Computed values

At the r2SCAN level, CaAl2B2O7 in R32, rhombohedral (pressurized to 4 GPa) shows a calculated smallest direct gap of 5.515 eV.
According to r2SCAN, Ge2N2O in Cmc21, orthorhombic has an a-axis length of 9.330 Å, a b-axis lattice constant of 5.775 Å, a c-axis lattice parameter of 5.124 Å, a density ρ of 4.554 g/cm^3, a mean nearest-neighbour distance of 1.784 Å and a minimum first-shell coordination distance d_min of Ge of 1.758 Å. As measured, it has a = 9.312, b = 5.755, c = 5.105 Å (diffraction, on the paper's own axes).
At the SevenNet-0+D3(BJ) (machine-learned potential) level, HfSn3S3Se5 in P3m1 (+1.5% uniaxial strain along [11-20]) shows a volume per atom of 23.9 A^3/atom.
According to PET-MAD-S 1.6 (machine-learned potential), Cd6S2Te3Se in Cm, monoclinic has a softest optical mode frequency at q = 0 (negative if unstable) of 25.33 cm⁻¹.
According to r2SCAN, KCaP in P4/nmm, tetragonal has a volume per atom of 31.4 A^3/atom.
According to r2SCAN, ordered Sr0.75Ca0.25O2 in P2, monoclinic has a volume per atom of 14.3 A^3/atom.
At the vdW-DF2 level, MgPb4SSe4 in R3m, rhombohedral shows an electron band mass of 0.64 m_0.
At the PBEsol level, HfRhCo4 in F-43m, cubic shows an E_f of -0.27 eV per atom.